With PBE, we obtain for diniobium nitride (P3̄m1, #164) a lowest zone-center optical phonon frequency (negative if imaginary) of 149.7 cm-1.
With PBE, we obtain for PbSn (R3̄m, #166) (+1.5% biaxial strain in the (10-10) plane) a mean atomic volume of 30.3 A^3/atom.
Calculations on NbP (P-6m2) with PET-OMAD-S (machine-learned potential) yield a mean atomic volume of 15.5 A^3/atom.
Calculations on LiAg₅Pb₂ (Pm, #6) with PET-MAD-S 1.6 (machine-learned potential) yield an arithmetic mean of the Voigt and Reuss shear moduli of 16.40 GPa and a Young's modulus E in the Hill approximation of 45.05 GPa.
Calculations on ordered Hf₀.₂₅Ti₀.₇₅O₂ (C2/m, #12) (+0.8% uniaxial strain along [001]) with PBE yield a maximum first-shell bond length around titanium of 2.048 angstrom and an avg. transverse strain ε_T of -0.288 %.
With HSE06@PBE, we obtain for GeSiO4 (P21) (-1.5% uniaxial strain along [100]) a calculated E_gap of 6.11 eV.
Calculations on cubic potassium hexabromoplatinate(IV) (at 2 GPa) with r²SCAN yield a conduction-band effective mass of 0.39 m_0.
Calculations on niccolite (nickel arsenide) (-3% biaxial strain in the (0001) plane, other dimensions held) with PBE yield a lowest zone-center optical phonon frequency (negative if imaginary) of 151.9 cm-1.
Calculations on LuYTa2O8 (C2) with SevenNet-l3i5+D3(BJ) (machine-learned potential) yield a mean atomic volume of 12.1 A^3/atom.
With SevenNet-l3i5+D3(BJ) (machine-learned potential), we obtain for GaAl₂Bi₃ (Imm2, #44) a lowest zone-center optical phonon frequency (negative if imaginary) of 28.23 cm-1.
Calculations on ordered Ta₀.₅Nb₀.₅WAs₄ (Cm, #8) (-1% biaxial strain in the (100) plane) with r²SCAN yield a mean atomic volume of 17.3 A^3/atom.
With PBEsol, we obtain for Sc₂SnO₅ (Cmcm, #63) a D_calc of 4.483 g/cm^3, an average nearest-neighbor distance of 2.030 angstrom, a unit cell dimension a of 3.929 angstrom, a lattice constant b of 10.42 angstrom, a c of 10.44 angstrom and an average nearest-neighbor distance at the 6-coordinate Sc site of 2.126 angstrom.
Calculations on ordered W₀.₅Mo₀.₅O₃ (Cmm2, #35) with HSE06 yield a calculated E_gap of 2.22 eV.
With LDA, we obtain for MoPt2-type VNi₂ (-1.5% biaxial strain in the (100) plane) a mean carrier speed at the Fermi energy of 3.316 10⁵ m/s, an energy difference ΔE with respect to the unstrained lattice of 7.162 meV per atom and a half-trace of the in-plane stress tensor (compression negative) of -6.814 GPa.
With PBEsol, we obtain for ScInAl₂O₆ (R3, #146) (remark: doubtful) a hole conductivity effective mass (directional harmonic mean) of 4.759 m_0.
Calculations on ordered Si₀.₅Sn₀.₅ (F4̄3m, #216) with PET-OMat-S (machine-learned potential) yield an incompressibility of 52 GPa.
Calculations on GeSi₂N₄ (Pm, #6) (-2% uniaxial strain along [001]) with AM05 yield a hole conductivity effective mass (directional harmonic mean) of 1.176 m_0.
With r²SCAN, we obtain for LaMn2Ge2 (I4/mmm) (no spin) a D(E) averaged from about 0.4 eV below to about 0.4 eV above E_F of 1.314 states/eV per atom.
Calculations on Ba2CoWO6 (Fm-3m) (+1.5% biaxial strain in the (001) plane, other dimensions held) with PET-OMat-S (machine-learned potential) yield an energy difference ΔE with respect to the unstrained lattice of 4.715 meV per atom and a half-trace of the in-plane stress tensor (compression negative) of 3.504 GPa.
With r²SCAN, we obtain for ordered Ta₀.₅Nb₀.₅Ga₃ (P4/mmm, #123) a D(E) averaged from about 0.2 eV below to about 0.2 eV above E_F of 0.132 states/eV per atom.
Calculations on LaTeCl (P63mc) with PBE+D3(BJ) yield a single-crystal elastic constant C13 of 34.63 GPa, a single-crystal elastic constant C33 of 65.95 GPa, a single-crystal elastic constant C44 of 21.24 GPa and a Hill-averaged Poisson ratio of 0.327.
Calculations on CdCl2-type nickel chloride with vdW-DF-cx yield an arithmetic mean of the Voigt and Reuss shear moduli of 17.05 GPa, a Young's modulus E in the Hill approximation of 43.07 GPa, a single-crystal elastic constant C11 of 99.01 GPa, a single-crystal elastic constant C12 of 29.99 GPa, a single-crystal elastic constant C13 of 10.85 GPa and a single-crystal elastic constant C33 of 28.18 GPa.
Calculations on HgCl (I4/mmm) with PBE0@PBE yield a calculated min. direct gap of 4.540 eV.
With SevenNet-0 (machine-learned potential), we obtain for W₂Mo₅N₇ (P6̄m2, #187) (-0.75% biaxial strain in the (0001) plane) an energy difference ΔE with respect to the unstrained lattice of 2.149 meV per atom and a half-trace of the in-plane stress tensor (compression negative) of -4.607 GPa.
With PBEsol, we obtain for In₄Ga₂P₃As₃ (Cm, #8) (-0.75% uniaxial strain along [001]) an energy difference ΔE with respect to the unstrained lattice of 0.424 meV per atom and a uniaxial stress σ (positive in tension) of -0.697 GPa.
Calculations on EuGe2-type calcium disilicide (P3̄m1, #164) with WC (remark: without LO-TO splitting) yield an ω_max(Γ) of 433 cm-1. Experimentally, CaSi2 (layered Zintl phase, R-3m) has a highest zone-centre phonon of 415 cm⁻¹ (powder, Raman spectroscopy).
Calculations on In₂GaP₂As (Imm2, #44) with GW (G₀W₀@PBE) yield a calculated E_gap of 0.75 eV.
Calculations on CsI (Fm-3m) with LDA yield a calculated E_gap of 3.84 eV. As measured, CsI (Pm-3m) has a band gap of 6.2 eV.
With EAM (force field), we obtain for PdPtNi6 (P4/mmm) (+3.38% shear strain between [001] and [110]) an energy difference ΔE with respect to the unstrained lattice of 4.136 meV per atom and a stress in shear of 3.336 GPa.
With optB88-vdW, we obtain for monoclinic indium monoselenide a calculated min. direct gap of 1.071 eV. Experimentally, InSe (layered) has a smallest direct gap of 1.42 eV (optical).
With PBE, we obtain for GaFeO3 (R32) (-2.4% biaxial strain in the (11-20) plane) (remark: not the ground state) a mean atomic volume of 10.1 A^3/atom.
Calculations on sodium bifluoride (R3̄m, #166) (-3.6% uniaxial strain along [0001]) with PBEsol yield an energy difference ΔE with respect to the unstrained lattice of 3.372 meV per atom and a uniaxial stress σ (positive in tension) of -2.347 GPa.